First-principles data

Formula; Space group; System; Method; Remark; Ionisation energy [eV]; experiment
4H-SiC; P63mc, No. 186; (10-10) facet, 8.0 Å film, hydrogen-capped; r²SCAN; -; 5.21; -
CuPt-ordered Ga2PAs; R3m; (11-20) surface, 8.0 Å film; LDA; -; 5.24; -
ordered Ga0.75Al0.25As; Cm, No. 8; (010) facet, 6.1 Å film; GGA-PBE; -; 5.12; -
MoSeTe; P63mc; sheet, 1 layer; HSEsol; doubtful; 5.97; -
ordered In0.5Ga0.5As; -; (100) film, about 12 Å thick ({11-20} on the underlying hexagonal axes), with Sb for the outermost As; GGA-PBEsol; -; 4.88; -
alpha-Bi2Mg3; -; (11-20) facet, 9.3 Å film; GGA-PBE; -; 3.91; -
ordered GeS0.5Se0.5; P21/m, No. 11; sheet, 1 layer; LDA; -; 5.07; GeS0.5Se0.5 (alloy, Pnma): ionisation energy = 5.6 eV (XPS)
ordered W0.5Mo0.5S2; Cm, No. 8; sheet, 1 layer; HSE06@PBE; -; 6.01; -
In2Si2O7; C2/m; (110) surface, 10.3 Å film; PBE+D3(BJ); -; 7.39; -
Sn3Ge3SeS2Te3; Cm, No. 8; (010) facet, 18.6 Å film; GGA-PBEsol; -; 4.60; -
Ga4CdAs4Se; R3m, No. 160; (11-20) facet, 6.2 Å film; GGA-PBE; -; 5.13; -
ordered In0.5Al0.5N; Pmc21, No. 26; (010) facet, 17.3 Å film; GGA-PBEsol; -; 5.24; -
beta-GaS; P63/mmc; sheet, 2 layers; PBE+D3(BJ); -; 5.94; GaS (P63/mmc): ionisation energy = 6.5 eV (ultraviolet photoemission in ultrahigh vacuum)
MoSSe; P63mc, No. 186; sheet, 4 layers; PBE+D3(BJ); doubtful; 3.57; -
diamond cubic Si; Fd-3m, No. 227; (111) facet, 12.6 Å film, hydrogen-capped; HSE; -; 5.15; -
ordered Mg0.25Zn0.75O; Cm, No. 8; (010) facet, 6.5 Å film; LDA; -; 6.24; -
Ge3Si2C; Imm2, No. 44; (100) facet, 3.6 Å film; GGA-PBEsol; -; 4.56; -
quartz-type GeO2; -; (0001) facet, 7.5 Å film; LDA; -; 8.47; -
zinc blende CdO; -; (110) facet, 7.2 Å film; PBE+D3; -; 5.71; -
ordered AlP0.5Sb0.5; R3m, No. 160; (11-20) facet, 4.1 Å film; rSCAN; -; 5.83; -
GeSb2Te4; R3m, No. 160; sheet, 1 layer; SCAN; doubtful; 4.68; -
ordered AlSe0.5S0.5; P3m1, No. 156; sheet, 1 layer; HSE06@PBE; doubtful; 6.58; -
WSeTe; R3m, No. 160; sheet, 1 layer; r2SCAN+rVV10; doubtful; 5.49; -
PbSnS2; P4/mmm, No. 123; (110) facet, 8.8 Å film; LAK; -; 3.64; -